{"formula": "L12 NbRh₃", "xc": "DFT (PBE)", "elastic constant C33 [GPa]": 401, "elastic constant C44 [GPa]": 182, "elastic constant C66 [GPa]": 182}
{"formula": "orthoferrite TbFeO₃", "xc": "DFT (PBE)", "energy of formation [eV per atom]": -2.4, "measured": "formation enthalpy -1384 kJ/mol (compiled experimental thermochemistry)"}
{"formula": "Sr-åkermanite (strontium magnesium disilicate)", "sg": "P-42₁m", "xc": "RPBE", "volume [Å³ per atom]": 15, "measured": "volume 13.81 Å³/atom (293 K, diffraction)"}
{"formula": "indium(I) iodide", "sg": "Cmcm", "xc": "DFT (PBE)", "calculated least direct gap [eV]": 1.38}
{"formula": "AgAlTe2", "sg": "I-42d", "xc": "revPBE", "calculated least direct gap [eV]": 1.06, "measured": "band gap 2.2 eV (chalcopyrite)"}
{"formula": "skutterudite LaOs₄Sb₁₂", "xc": "PBE+D3", "longitudinal speed of sound [km/s]": 4.40, "transverse speed of sound [km/s]": 2.43, "Debye temperature [K]": 278, "measured": "Debye temperature 270 K (single crystal, calorimetric, relaxation calorimetry)"}
{"formula": "Mn₂Mo₃O₈", "sg": "P6₃mc", "xc": "r2SCAN0", "volume [Å³ per atom]": 11, "measured": "volume 11.48 Å³/atom (293 K, diffraction)"}
{"formula": "Mn₃Sn", "sg": "P6₃/mmc", "xc": "optB86b-vdW", "remark": "in its own antiferromagnetic order", "net moment [μB per atom]": 0.0}
{"formula": "gadolinium scandate", "sg": "Pnma", "xc": "vdW-DF2", "remark": "in its own antiferromagnetic order", "net moment [μB per atom]": 0.0}
{"formula": "scheelite-type lead tungstate", "xc": "DFT (r2SCAN)", "lattice constant a [Å]": 5.485, "lattice constant c [Å]": 12.037, "measured": "a = 5.45, c = 12.03 Å (H0_4)"}
{"formula": "K2Mo3O10", "sg": "C2/c", "xc": "HSE06+D3", "static permittivity": 8, "measured": "static permittivity 5.6 (ceramic, microwave frequency, sintered at 520 °C)"}
{"formula": "lanthanum calcium oxyborate", "sg": "Cm", "xc": "MS2", "volume [Å³ per atom]": 13, "measured": "volume 13.01 Å³/atom (diffraction)"}
{"formula": "scheelite-type barium tungstate", "sg": "I4₁/a", "xc": "r2SCAN+D3", "remark": "the highest of several in any direction", "LO phonon at Γ [cm⁻¹]": 904}
{"formula": "γ-Ni₃₁Si₁₂", "xc": "DFT (r2SCAN)", "volume [Å³ per atom]": 11, "measured": "volume 11.01 Å³/atom (diffraction)"}
{"formula": "GdPt", "sg": "Pnma", "xc": "DFT-LDA", "spin moment of Gd [μB]": 6.92}
{"formula": "γ-tungsten oxide (W₁₈O₄₉)", "xc": "HSEsol", "lattice constant a [Å]": 13.949, "lattice constant b [Å]": 3.754, "lattice constant c [Å]": 17.583, "cell angle β [degrees]": 110.55, "measured": "a = 18.329, b = 3.784, c = 14.037 Å (polycrystal, powder X-ray diffraction, on the paper's own axes)"}
{"formula": "rutile ZnF2", "sg": "P42/mnm", "xc": "vdW-DF-cx", "volume [Å³ per atom]": 12, "measured": "volume 11.56 Å³/atom (diffraction)"}
{"formula": "wolframite-type manganese tungstate", "xc": "revPBE+D3", "remark": "D3 may have made this false; without LO-TO splitting", "top optical phonon [cm⁻¹]": 796, "measured": "highest zone-centre phonon 885 cm⁻¹ (Raman and IR spectroscopy)"}
{"formula": "BaSn₅", "sg": "P6/mmm", "xc": "revPBE", "lattice constant a [Å]": 5.482, "lattice constant c [Å]": 7.303, "measured": "a = 5.368, c = 7.097 Å (hexagonal, AlB2-derived variant, 300 K, powder x-ray diffraction with Si internal standard)"}
{"formula": "L12 ThRh₃", "xc": "r2SCAN0", "net moment [μB per atom]": 0.0}
{"formula": "zinc selenite", "sg": "Pbca", "xc": "optB88-vdW", "volume [Å³ per atom]": 14, "measured": "volume 13.40 Å³/atom (diffraction)"}
{"formula": "KAg₂SbS₄", "sg": "I-42m", "xc": "HSEsol", "energy of formation [eV per atom]": -0.5}
{"formula": "C", "sg": "Fd-3m", "xc": "r2SCAN-L", "remark": "without LO-TO splitting", "top optical phonon [cm⁻¹]": 1296, "measured": "highest zone-centre phonon 1332 cm⁻¹ (diamond, single crystal, Raman)"}
{"formula": "D024 TiPd₃", "sg": "P6₃/mmc", "xc": "OFR2", "energy of formation [eV per atom]": -0.7, "measured": "formation enthalpy -260 kJ/mol"}
{"formula": "bcc iron", "xc": "r2SCAN+rVV10", "bulk modulus [GPa]": 182, "measured": "bulk modulus 164 GPa (alpha (bcc), powder, 298 K, X-ray diffraction in diamond anvil cell)"}
{"formula": "NbFeSb", "sg": "F-43m", "xc": "optB86b-vdW", "elastic constant C33 [GPa]": 325, "elastic constant C44 [GPa]": 67.0, "elastic constant C66 [GPa]": 67.0}
{"formula": "trigonal Se", "sg": "P3221", "xc": "hybrid DFT (HSE06)", "calculated band gap [eV]": 2.4, "measured": "band gap 1.8 eV (0 K)"}
{"formula": "Pb₂VO₂(SeO₃)₂Cl", "sg": "P2₁", "xc": "vdW-DF2", "lattice constant a [Å]": 8.610, "lattice constant b [Å]": 5.462, "lattice constant c [Å]": 10.975, "cell angle β [degrees]": 111.73, "measured": "a = 8.333, b = 5.317, c = 10.71 Å (single crystal, 293 K, single-crystal X-ray diffraction, on the paper's own axes)"}
{"formula": "rock-salt BaTe", "sg": "Fm-3m", "xc": "hybrid DFT (HSE06)", "volume [Å³ per atom]": 44, "measured": "volume 42.62 Å³/atom (diffraction)"}
{"formula": "NaI", "sg": "Fm-3m", "xc": "rev-vdW-DF2", "remark": "without LO-TO splitting", "top optical phonon [cm⁻¹]": 118, "measured": "NaI (Fm-3m): highest zone-centre phonon 115 cm⁻¹ (film, far-infrared transmission)"}
{"formula": "strontium hafnate", "sg": "Pnma", "xc": "DFT (r2SCAN)", "cohesive energy [eV per atom]": 6.99}
{"formula": "double perovskite cesium sodium iron chloride", "case": "structure optimized with r2SCAN+rVV10+U", "xc": "hybrid DFT (HSE06)", "calculated least direct gap [eV]": 3.11, "measured": "optical gap 2.48 eV (at 90 K, by optical absorption, on a single crystal)"}